At the derived from a Pourbaix diagram (r2SCAN, with tabulated energies of ions and oxides) level, FeSe (iron selenide) (P4/nmm) shows a maximum Pourbaix decomposition energy per Fe atom at pH 0 from −0.2 to 0.2 V of 0.93 eV.